DFT results

1. tetragonal Ga2ZnCuIr4 (space group P4/mmm, no. 123): r2SCAN meta-GGA cell volume per atom 13.5 Å³ per atom
2. triclinic C9H5N (space group P-1, no. 2): r²SCAN+D3(BJ) formation energy per atom 0.27 eV atom⁻¹
3. orthorhombic VTa4B6 (space group Cmmm, no. 65): PET-MAD-S 1.6 (machine-learned potential) cell volume per atom 10.3 Å³ per atom
4. cubic Cu3P (space group Pm-3m, no. 221): DFT (PBEsol) (remark: doubtful: the cell is unstable against strain in DFT) C11 195.5 GPa, C12 10.92 GPa, C44 -5.47 GPa
5. monoclinic ordered YGa0.5Al0.5N2 (space group C2/m, no. 12), +1% uniaxial strain along [010], other dimensions held: r2SCAN meta-GGA hole effective mass (harmonic mean over directions) 0.553 m0, energy difference ΔE with respect to the unstrained lattice 1.186 meV/atom, uniaxial stress σ (positive in tension) 3.263 GPa
6. triclinic C16H4Cl4N4 (space group P-1, no. 2): rVV10 formation energy per atom 0.03 eV atom⁻¹
7. trigonal WAl2O6 (space group P-31m, no. 162): HSE06+BSE E_b^exc of the direct-exciton ground state 1.013 eV, spectral position of the lowest-energy bright exciton 3.518 eV, refractive index at 589 nm including excitonic effects 2.322
8. Zr6CrSb2 (space group P-62m): PET-OMat-S (machine-learned potential) cell volume per atom 21.6 Å³ per atom
9. monoclinic C2H6Hg2O6S2 (space group C2/c, no. 15), at 3 GPa: DFT-LDA (remark: doubtful) hole effective mass (harmonic mean over directions) 1.145 m0
10. orthorhombic CoMoV3Ti3 (space group Fmm2, no. 42): r2SCAN meta-GGA ρ 6.534 g/cm^3, mean nearest-neighbour (NN) spacing 2.412 Å, unit cell dimension a 9.546 Å, lattice parameter b 9.782 Å, unit-cell parameter c 9.826 Å
11. tetragonal RhW2Ti3 (space group I4/mmm, no. 139), I4/mmm order with 67% unlike pairs: OFR2 N(E) within ~0.4 eV of E_F 0.940 states/eV per atom
12. ScNaCs2Cl6 double perovskite (space group Fm-3m, no. 225), +1% biaxial strain in the (001) plane: r2SCAN meta-GGA cell volume per atom 29.5 Å³ per atom
13. trigonal Sn3TiS7Te (space group P3m1, no. 156), -1.2% uniaxial strain along [11-20]: r²SCAN+rVV10 unit cell dimension a 3.653 Å, unit-cell parameter c 24.21 Å, ρ 4.524 g/cm^3, mean nearest-neighbour (NN) spacing 2.565 Å, minimum distance from Te to its nearest neighbors 2.892 Å, maximum distance from Te to its first-shell neighbors 2.899 Å
14. orthorhombic Hg2Ba (space group Imma, no. 74): PET-OMat-S (machine-learned potential) cell volume per atom 33.3 Å³ per atom
15. orthorhombic MgPbS2 (space group Pmmn, no. 59): TASK hole effective mass (harmonic mean over directions) 0.568 m0
16. orthorhombic Mo13Nb3 (space group Amm2, no. 38), -1.6% biaxial strain in the (001) plane: HSE06 hybrid DFT N(E) within ~0.4 eV of E_F 0.421 states/eV per atom, energy difference ΔE with respect to the unstrained lattice 11.18 meV/atom, half-trace of the in-plane stress tensor (compression negative) -7.623 GPa
17. MnN (space group I4/mmm), +2% biaxial strain in the (001) plane, other dimensions held: DFT (PBEsol) N(E) within ~0.4 eV of E_F 0.482 states/eV per atom, largest on-site spin moment 3.032 μB, magnetocrystalline anisotropy energy (positive for an easy axis) 0.009 meV/atom, E_MCA/V (easy axis positive) 0.156 MJ/m³, m_L (most magnetic element) -0.003 μB, energy difference ΔE with respect to the unstrained lattice 11.19 meV/atom; vs experiment: unstrained MnN (theta-MnN, tetragonally distorted NaCl type, I4/mmm): ordered moment 3.3 μB (for Mn, 300 K, neutron powder diffraction)
18. orthorhombic LaSO (space group Cmce, no. 64): DFT (PBEsol) calculated band gap 1.37 eV; vs experiment: optical gap 2.56 eV (the onset of absorption within the sulphur pairs, at an unstated temperature, by diffuse reflectance, on a powder)
19. rhombohedral AlB4Sb3As2 (space group R3m, no. 160), +0.75% uniaxial strain along [11-20]: DFT (PBEsol) (remark: doubtful: the cells may differ in a second way, such as a distortion that only some of them made, so their differences needn't come from the stated change) mean lateral strain ε_lat -0.190 %
20. HfRu2TiN2 (space group Pm): DFT (PBEsol) cell volume per atom 12.1 Å³ per atom
21. monoclinic Pb2SnMg3As3Sb3 (space group Cm, no. 8): r2SCAN meta-GGA ρ 5.200 g/cm^3, mean nearest-neighbour (NN) spacing 2.673 Å, unit cell dimension a 7.753 Å, lattice parameter b 13.43 Å, unit-cell parameter c 7.783 Å, β (conventional cell) 109.5 deg
22. WCoNi6 (space group P4/mmm): HSEsol cell volume per atom 10.9 Å³ per atom
23. trigonal Sn4VS6Se4 (space group P3m1, no. 156): HSE06+D3(BJ) calculated band gap 0.00 eV
24. orthorhombic IrMoTiSi3 (space group Amm2, no. 38): DFT (PBEsol) N(E) within ~0.2 eV of E_F 0.596 states/eV per atom
25. RhPd8 (space group I4/mmm): r2SCAN meta-GGA calculated band gap 0.00 eV
26. monoclinic BiSeI (space group P21/m, no. 11): LAK hole effective mass (harmonic mean over directions) 2.979 m0
27. monoclinic Cd3Sr2BaO6 (space group C2, no. 5): HSE06 hybrid DFT ρ 5.636 g/cm^3, mean nearest-neighbour (NN) spacing 2.228 Å, unit cell dimension a 10.56 Å, lattice parameter b 5.906 Å, unit-cell parameter c 7.047 Å, β (conventional cell) 90.59 deg
28. monoclinic PdGeO3 (space group C2/m, no. 12): rev-vdW-DF2 conduction-band effective mass 1.38 m0
29. orthorhombic NiFe7 (space group Cmmm, no. 65): PET-OMat-S (machine-learned potential) lowest ω_opt(Γ) (< 0 if imaginary) 37.79 cm⁻¹
30. orthorhombic NiFeNb (space group Pma2, no. 28): DFT (PBEsol) isotropic aggregate V_P 6.303 km s⁻¹, polycrystalline shear wave velocity 3.318 km s⁻¹, Debye temperature Θ_D from the average sound velocity 476.2 K
31. tetragonal Ru2BaSiP (space group I4mm, no. 107): RPA@r²SCAN formation energy per atom -0.75 eV atom⁻¹
32. orthorhombic ScB2N3 (space group Amm2, no. 38): r2SCAN meta-GGA cell volume per atom 10.5 Å³ per atom